Calculated properties

With r2SCAN meta-GGA, we obtain for In7NAs6 in R3m (-1.6% biaxial strain in the (0001) plane) a volume of 26.0 Å³/atom.
With DFT (PBEsol), we obtain for MgMnSi in #129 (+2.4% axial strain along [001] at fixed cross-section) a magnetic moment of 0.59 μB/atom.
With PET-OMAD-S (machine-learned potential), we obtain for Ca2Ga3Ir4Zn in #115 (remark: without LO-TO splitting) a highest zone-center phonon of 267 cm-1.
With r2SCAN meta-GGA, we obtain for Ti3MoAl2 in P4/mmm (at 6 GPa) a change in volume of -4.065 %.
Calculations on Al3ReSi2Zr3 in #189 (+3% axial strain along [0001] at fixed cross-section) with DFT-LDA yield a density of states within about 0.2 eV of the Fermi level of 0.572 states/eV per atom.
With DFT (PBEsol), we obtain for LiO6RuSr2 in #87 a density of states within about 0.2 eV of the Fermi level of 0.528 states/eV per atom, a spin polarisation near the Fermi level of 17.56 % and a largest spin moment on one atom of 0.174 μB.
Calculations on As2MnNa in #139 (under 1.5 GPa) with PBEsol+DMFT yield a computed band gap of 0.00 eV.
With HISS, we obtain for C5H5BrClN in #29 (under 1 GPa) an electron effective mass of 2.51 m_e.
Calculations on La4GeSi3 in Pmm2 (+1.5% biaxial strain in the (001) plane, other dimensions held) with r²SCAN+SOC yield a density of states within about 0.2 eV of the Fermi level of 0.862 states/eV per atom.
With PET-OMat-S (machine-learned potential), we obtain for CaPb3 in #221 (-3% (001) biaxial strain) a volume of 30.1 Å³/atom. As measured, unstrained CaPb3 (Pm-3m) has a volume of 29.25 Å³/atom (diffraction).
Calculations on C10H18Br2N4S2Sn in #2 (under 0.5 GPa) with PET-OMat-S+D3(BJ) (machine-learned potential) yield a volume of 10.9 Å³/atom. As measured, C10H18Br2N4S2Sn (P-1) at ambient pressure has a volume of 11.75 Å³/atom (293 K, diffraction).
Calculations on BaCu2O2 in #141 (+2% uniaxial deformation along [001]) with SevenNet-l3i5 (machine-learned potential) yield a volume of 17.1 Å³/atom. Measurements on unstrained BaCu2O2 (I41/amd) find a volume of 16.48 Å³/atom (diffraction).
With r2SCAN meta-GGA, we obtain for Hg2SnGeSb3P in P1 a density of 6.700 g/cm³, a mean distance to the nearest neighbour of 2.556 Å, a lattice constant a of 6.286 Å, a lattice constant b of 6.325 Å, a lattice constant c of 7.545 Å and a mean distance from the Sb site to its 4 nearest neighbours of 2.785 Å.
Calculations on BaIn2Sb2Sr in #164 with HSE06 hybrid DFT yield a computed band gap of 0.00 eV.
With r2SCAN meta-GGA, we obtain for AuCoPd4Sn6 in #164 a density of 9.652 g/cm³, a mean distance to the nearest neighbour of 2.695 Å, a lattice constant a of 4.060 Å, a lattice constant c of 16.80 Å and a mean distance from the Pd site to its 8 nearest neighbours of 2.759 Å.
Calculations on awaruite (FeNi3) (+3% (111) biaxial strain) with rMS-RPBEl yield a density of states within about 0.2 eV of the Fermi level of 0.652 states/eV per atom, a mean Fermi velocity of 3.530 10⁵ m/s, a spin polarisation near the Fermi level of -56.49 %, a largest spin moment on one atom of 3.110 μB, an energy relative to the unstrained cell of 23.95 meV/atom and a mean in-plane stress, positive in tension of 11.14 GPa. In the lab, unstrained FeNi3 (Pm-3m) shows an ordered moment of 2.97 μB (for Fe, neutron diffraction).
With HSE06 hybrid DFT, we obtain for Cu2S4SnZn in #121 (+2.25% axial strain along [110] at fixed cross-section) a computed band gap of 1.21 eV.
With DFT-LDA, we obtain for CoGe2 in #139 a density of states within about 0.2 eV of the Fermi level of 0.564 states/eV per atom and a mean Fermi velocity of 5.037 10⁵ m/s.
With optB88-vdW, we obtain for Ni2Cu4Al9 in P-3m1 a density of states within about 0.4 eV of the Fermi level of 0.241 states/eV per atom.
With LDA (VWN), we obtain for HfTa in #221 a density of states within about 0.2 eV of the Fermi level of 1.804 states/eV per atom and a mean Fermi velocity of 4.454 10⁵ m/s.
Calculations on Al4Co2Cu in #12 with r2SCAN meta-GGA yield a longitudinal speed of sound in a polycrystal of 6.011 km/s, a transverse speed of sound in a polycrystal of 3.267 km/s and an elastic Debye temperature of 455.9 K.
Calculations on CoIr4Y in #65 with DFT (PBEsol) yield a volume of 16.1 Å³/atom.
Calculations on C3NbTa2 in #65 with AM05 yield a density of states within about 0.4 eV of the Fermi level of 0.314 states/eV per atom.
Calculations on AlO3Ti in #160 with HSE06+BSE yield a binding energy of the lowest direct exciton of 1.732 eV, an energy of the lowest bright exciton of 2.327 eV and an onset of strong absorption (10 per μm) of 2.241 eV.